First-principles data

Crystal & Space group & System & Theory & Remark & Result & observed \\
\hline
GeSe & - & sheet, +2% uniaxial strain in its plane, at right angles to a shortest lattice vector & PBEsol & - & calculated band gap 0.79 eV & - \\
GeBi$_{2}$Sb$_{2}$Se$_{7}$ & P3m1 & - & HSEsol & doubtful: the step to a band edge, which was taken from another method's bands, may not hold here & calculated smallest direct gap 0.382 eV & - \\
AgCuIn$_{2}$S$_{4}$ & I-4 & - & WC & doubtful: the gap is so narrow that the bands may be crossed or inverted & calculated band gap 0.03 eV & - \\
ReSSe & - & sheet & CHGNet 0.3.0 (machine-learned potential) & - & mean in-plane Young's modulus of the sheet 40.55 N/m & - \\
InCrV$_{2}$O$_{8}$ & C2/m & (001) biaxial strain, ε$_{∥}$ = -3%, ε$_{⊥}$ = 0 & PET-OMat-S (machine-learned potential) & - & energy relative to the unstrained cell 17.00 meV/atom; mean in-plane stress, positive in tension -7.117 GPa & - \\
Ag$_{2}$Cu$_{3}$NiSn$_{2}$ & Pm & biaxially strained by -3.6% in the (001) plane & AM05 & - & density of states within about 0.2 eV of the Fermi level 0.346 states/eV per atom & - \\
Br2MnP2W & P-6m2, #187 & lattice parameters set to WMoP2Br2 values & PBEsol & - & net moment 0.73 μB per atom & - \\
orthorhombic ZnGeN$_{2}$ & Pna2$_{1}$ & biaxially strained by -1.5% in the (100) plane & PET-OMat-S (machine-learned potential) & - & energy relative to the unstrained cell 5.675 meV/atom; mean in-plane stress, positive in tension -5.225 GPa & - \\
BaSrTi$_{2}$O$_{6}$ & Cm & biaxially strained by +1.5% in the (001) plane & PBE & - & calculated smallest direct gap 2.482 eV & BaSrTi2O6 (alloy, Pm-3m): smallest direct gap = 3.96 eV (film, optical transmittance) \\
CaC2-type LuC$_{2}$ & - & - & r2SCAN & - & volume 12.7 Å³ per atom & - \\
LiNiH$_{2}$ & P4/mmm & under 10 GPa pressure & MS2 & - & density of states within about 0.2 eV of the Fermi level 0.171 states/eV per atom; mean Fermi velocity 7.141 10⁵ m/s & - \\
Sr$_{2}$SnTiO$_{6}$ & Fm-3m & - & PBEsol & doubtful & hole mass (harmonic mean over directions) 1.076 m_e & - \\
Sn$_{4}$S$_{3}$Se$_{2}$Te$_{3}$ & Pm & -1.2% uniaxial strain parallel to [010] & vdW-DF2 & doubtful: it includes the strain energy of another functional's geometry & energy relative to the unstrained cell 9.155 meV/atom & - \\
Sc$_{3}$SbTe$_{6}$ & - & sheet & PBEsol & doubtful & ionization potential 5.63 eV & - \\
WMoS4 & R3m & - & r2SCAN+rVV10 & - & calculated band gap 0.91 eV & Mo0.5W0.5S2 (R3m): optical gap = 1.87 eV (nanostructure, 1 layer, 295 K, reflectance contrast) \\
LiMg2Pt & Fm-3m & +1% biaxial strain in the (001) plane & PBEsol & - & volume 16.2 Å³ per atom & - \\